First-principles data

K2Te (space group Fm-3m) by PBE -> volume 46.6 A^3/atom; vs measured: volume 46.50 Å³/atom (diffraction)